DFT results

rSCAN run on cubic SeZn, under uniaxial strain of -1% in the [001] direction finished: hole effective mass (harmonic mean over directions) = 0.278 m0, energy relative to the unstrained structure = 0.378 meV per atom, σ (uniaxial, tension positive) = -0.514 GPa; vs experiment: unstrained SeZn (zincblende, F-43m): hole mass 0.6 m_e
PBEsol run on Pt2Mo-type VNi2 [Immm] (remark: without LO-TO splitting) finished: ω_max(Γ) = 279 cm-1
r²SCAN run on CuCd [P4/mmm] finished: cell volume per atom = 15.8 Å³/atom
vdW-DF-cx run on WSiC2 [P-4m2] finished: ΔEf = 0.30 eV atom⁻¹
PBEsol run on ordered In0.5Al0.5Sb [P-4m2], fixed GaAlSb2 cell finished: average electron effective mass = 0.26 m0
r²SCAN run on zirconium silicide (Zr2Si) [I4/mcm] finished: average DOS within approximately ±0.2 eV of the Fermi level = 0.439 states/eV per atom, Drude ħω_p (rms average over x, y and z) = 3.545 eV, unscreened plasma energy in the basal plane = 2.808 eV, Drude plasma frequency for light polarized along c = 4.682 eV, direction-averaged ρλ = 19.38 10⁻¹⁶ Ω m², ρ0λ within the basal plane = 27.93 10⁻¹⁶ Ω m²
TPSS run on 2H-AlN finished: calculated minimum direct energy gap = 4.146 eV; vs experiment: band gap 6.2 eV (2H, direct)
PBEsol run on LiF [Fm-3m], at 1.5 GPa (remark: doubtful) finished: mean phonon thermal conductivity κph at a temperature of 300 K = 15.67 W/(m·K), direction-averaged lattice contribution to the thermal conductivity at 300 K with every element isotopically pure = 15.79 W/(m·K); vs experiment: LiF (Fm-3m) at ambient pressure: thermal conductivity 0.1 W/(cm K) (273 K, lattice part, isotopically pure 7Li)
PBEsol run on ordered Sr0.5Ca0.5WO4 [I-4] (remark: doubtful) finished: average electron effective mass = 3.28 m0
PET-OMAD-S (machine-learned potential) run on hexagonal CrSi2 finished: VRH shear modulus G = 142.0 GPa, aggregate Young's modulus Y (VRH) = 344.9 GPa, elastic modulus C11 = 402.4 GPa, elastic modulus C12 = 69.93 GPa, elastic modulus C13 = 121.5 GPa, elastic modulus C33 = 383.6 GPa; vs experiment: shear modulus 153.3 GPa (single crystal), Young's modulus 347 GPa, C11 372.2 GPa (single crystal), C12 45.3 GPa (single crystal), C13 82.6 GPa (single crystal), C33 385.2 GPa (single crystal)
rev-vdW-DF2 run on Rb3LiI4 [Pm-3m] finished: cell volume per atom = 45.6 Å³/atom
PBEsol run on calcium magnesium arsenide (CaMg2As2) [P-3m1] (remark: without LO-TO splitting) finished: ω_max(Γ) = 278 cm-1
PET-OMAD-S (machine-learned potential) run on calcium rhodium silicide (CaRh2Si2) [I4/mmm] finished: K0 = 125 GPa
vdW-DF run on ordered LiI0.75Br0.25 [Pm-3m] finished: average electron effective mass = 0.52 m0
PET-OMAD-S (machine-learned potential) run on ordered HgS0.5Se0.5 [P3m1] finished: elastic modulus C44 = 11.99 GPa, ν_VRH = 0.382, polycrystalline longitudinal sound velocity = 3.021 km s⁻¹, polycrystalline shear wave velocity = 1.322 km s⁻¹, Debye temperature from elastic wave velocities = 148.1 K
WC+SOC run on NaCl-type ILi, under an applied pressure of 0.5 GPa finished: calculated band-gap energy = 3.88 eV; vs experiment: ILi (rock salt, Fm-3m) at ambient pressure: band gap 6.1 eV (mostly low-temperature values)
WC run on cubic NZr finished: calculated band-gap energy = 0.00 eV; vs experiment: band gap 0 eV (a metal, no gap)
RPBE run on bcc Ba finished: cell volume per atom = 58.6 Å³/atom; vs experiment: volume 63.44 Å³/atom (300 K, diffraction)
PBEsol run on orthorhombic BaI2 [Pnma] finished: average electron effective mass = 0.56 m0
r²SCAN run on AlAsBN [R3m], (10-10) in-plane biaxial strain of +2.4%, no out-of-plane cell relaxation finished: average nearest-neighbor distance ⟨dNN⟩ = 1.812 angstrom, minimum distance from As to its nearest neighbors = 2.058 angstrom, maximum first-shell As–neighbour separation r_max = 2.080 angstrom
GLLB-SC run on cubic CdTe finished: average electron effective mass = 0.09 m0; vs experiment: electron mass 0.11 m_e (density-of-states)
PET-OMAD-S (machine-learned potential) run on hcp Re [P6_3/mmc], (0001) biaxial strain, ε = -2.4% (remark: without LO-TO splitting) finished: ω_max(Γ) = 163 cm-1
optB86b-vdW run on NaCl-type SSc, under uniaxial strain of +1.6% in the [001] direction finished: average DOS within approximately ±0.2 eV of the Fermi level = 0.521 states/eV per atom, mean Fermi speed = 7.247 10⁵ m/s, Drude ħω_p (rms average over x, y and z) = 6.696 eV, unscreened plasma energy in the basal plane = 6.753 eV, Drude plasma frequency for light polarized along c = 6.581 eV, direction-averaged ρλ = 8.464 10⁻¹⁶ Ω m²
PBEsol run on Si2GeC [P-4m2] finished: calculated density = 3.918 g/cm3, average nearest-neighbor distance ⟨dNN⟩ = 2.062 angstrom, mean interatomic distance between carbon and its 4 nearest neighbouring atoms = 1.979 angstrom, mean interatomic distance between germanium and its 4 nearest neighbouring atoms = 2.311 angstrom
r²SCAN run on rhombohedral BaTiO3 [R3m], +0.5% biaxial strain in the (0001) plane finished: cell volume per atom = 13.1 Å³/atom; vs experiment: unstrained BaTiO3 (R3m): volume 12.85 Å³/atom (diffraction)
PBE run on magnesium zinc oxide (Mg2ZnO3) [P-3m1] (remark: doubtful: it includes the strain energy of another functional's geometry) finished: ΔEf = -2.14 eV atom⁻¹
PW91 run on tungsten tantalum carbide (WTaC) [R3m] finished: average DOS within approximately ±0.2 eV of the Fermi level = 0.513 states/eV per atom, mean Fermi speed = 5.156 10⁵ m/s
PBEsol run on LiC [Immm], -0.8% biaxial strain in the (001) plane finished: calculated minimum direct energy gap = 3.347 eV
PBEsol run on orthorhombic CaCl2 [Pnnm] finished: lattice parameter along the a axis = 6.194 angstrom, cell parameter along the b axis = 6.411 angstrom, unit-cell parameter c = 4.125 angstrom, calculated density = 2.250 g/cm3, average nearest-neighbor distance ⟨dNN⟩ = 2.716 angstrom; vs experiment: a = 6.261, b = 6.429, c = 4.167 Å (298 K, X-ray powder diffraction, on the paper's own axes), density 2.15 g/cm³ (given as specific gravity)
PBEsol run on ordered ZnTe0.5Se0.5 [P-4m2] finished: polycrystalline shear wave velocity = 2.125 km s⁻¹, Debye temperature from elastic wave velocities = 241.4 K
PBE run on alpha-Li3Sb finished: calculated minimum direct energy gap = 1.781 eV; vs experiment: Li3Sb (Fm-3m): smallest direct gap 3.1 eV (film, optical)
HSE06@PBE run on NaInO2 [R-3m], +3.6% biaxial strain in the (0001) plane finished: calculated band-gap energy = 3.19 eV; vs experiment: unstrained NaInO2 (R-3m): band gap 3.9 eV (powder)